Crystal  Space group  System  Theory  Remark  Result  expt.
Re2S3Te  Pm  -  r2SCAN+D3(BJ)  -  N(E) within ~0.2 eV of E<sub>F</sub> 0.295 states/eV per atom  -
TaRuNiCu  I-4m2  -  DFT (PBEsol)  without LO-TO splitting  highest-frequency Γ mode without LO–TO splitting 217 cm-1  -
BaPbCdO<sub>2</sub>Br<sub>2</sub>  Cm  -  hybrid DFT (HSE06)  -  computed direct band gap 3.825 eV  -
PtAl<sub>6</sub>Si<sub>2</sub>  P-62m  -  DFT (r2SCAN)  -  cell volume per atom 16.1 Å^3/atom  -
CrZrCN  R3m  -  MS1  not the ground state  formation energy per atom -0.77 eV atom⁻¹  -
RhAl  P4/mmm  -  RPA@r2SCAN  -  formation energy per atom -1.11 eV atom⁻¹  RhAl (Pm-3m): formation enthalpy = -212.7 kJ/mol (powder, direct synthesis calorimetry)
Ti<sub>2</sub>GaGe<sub>3</sub>  Amm2  (001)-plane biaxial strain: +2.4%, cell clamped out of plane  hybrid DFT (HSE06)  doubtful: the k-mesh, or the interpolation on it, may be too coarse  N(E) within ~0.2 eV of E<sub>F</sub> 0.262 states/eV per atom  -
quaternary Heusler CrFeCoGa  F-43m  -  DFT (PBEsol)  doubtful  net spin moment 0.48 Bohr magnetons per atom  saturation moment per atom = 0.5175 μB (cubic quaternary Heusler, LiMgPdSn type, 8 K, magnetisation isotherm)
Rh  R-3m  -  DFT (r2SCAN)  -  phonon resistivity ρ<sub>ph</sub> perpendicular to c at T = 300 K 9.698 uOhm cm; c-axis electron-phonon resistivity at 300 K 9.976 uOhm cm; electron-phonon coupling constant λ 0.552; mean free path of electrons at 300 K 4.976 nm  Rh (Fm-3m): resistivity = 4.3 μΩ cm (polycrystal, 273 K, handbook value), resistivity = 4.35 μΩ cm (conductivity, rounded to integer), electron–phonon coupling constant = 0.27 (empirical, from tunnelling, Tc and specific heat)
Cs<sub>2</sub>CaS<sub>2</sub>  Ibam  -  DFT (r2SCAN)  without LO-TO splitting  highest-frequency Γ mode without LO–TO splitting 309 cm-1  -
Mg<sub>5</sub>ZnTe<sub>6</sub>  P-31m  -  SG4  without LO-TO splitting  highest-frequency Γ mode without LO–TO splitting 295 cm-1  -
Zr<sub>3</sub>HfCN<sub>3</sub>  P4mm  -  DFT (r2SCAN)  -  formation energy per atom -1.74 eV atom⁻¹  -
TiV<sub>2</sub>C<sub>2</sub>  Immm  -  r2SCAN+SOC  -  formation energy per atom -0.78 eV atom⁻¹  -
HfNbSi<sub>2</sub>As<sub>2</sub>  P4mm  -  DFT (r2SCAN)  -  formation energy per atom -0.70 eV atom⁻¹  -
Ca4AuCu  I422  -1% biaxial strain in the (001) plane  DFT (r2SCAN)  -  N(E) within ~0.2 eV of E<sub>F</sub> 0.668 states/eV per atom; E<sub>strained</sub> − E<sub>unstrained</sub> 1.402 meV/atom; mean in-plane normal stress in the tension-positive convention -0.773 GPa  -
TaZn3  Pm-3m  -  r2SCAN+rVV10  -  N(E) within ~0.2 eV of E<sub>F</sub> 0.295 states/eV per atom; mean Fermi speed 6.238 10⁵ m/s  -
Hf<sub>2</sub>S<sub>3</sub>Se  Pm  -  TPSS  doubtful: it includes the strain energy of another functional's geometry  formation energy per atom -1.55 eV atom⁻¹  -
TiV<sub>5</sub>Al<sub>2</sub>C<sub>4</sub>  P3m1  -  DFT (r2SCAN)  -  cell volume per atom 11.2 Å^3/atom  -
ScHfAuZn  P4mm  -  AM05  -  cell volume per atom 18.2 Å^3/atom  -
NbW<sub>3</sub>Ti<sub>2</sub>C<sub>3</sub>  P3m1  lattice parameters set to NbW<sub>3</sub>Mo<sub>2</sub>C<sub>3</sub> values  DFT (r2SCAN)  -  mean nearest-neighbour (NN) spacing 2.129 Å; average nearest-neighbor distance at the 3-coordinate Ti site 2.125 Å  -
Hg<sub>6</sub>S<sub>5</sub>Se  P3m1  -  Stillinger-Weber (force field)  -  B<sub>0</sub> 65 GPa  -
CsZnP  P6<sub>3</sub>/mmc  -  DFT (r2SCAN)  -  cell volume per atom 28.3 Å^3/atom  -
NbSSe  P3m1  -  r2SCAN+rVV10  -  N(E) within ~0.4 eV of E<sub>F</sub> 0.694 states/eV per atom  -
Sr<sub>2</sub>Sb  I4/mmm  -  DFT (PBEsol)  -  cell volume per atom 36.1 Å^3/atom  volume = 36.29 Å³/atom (diffraction)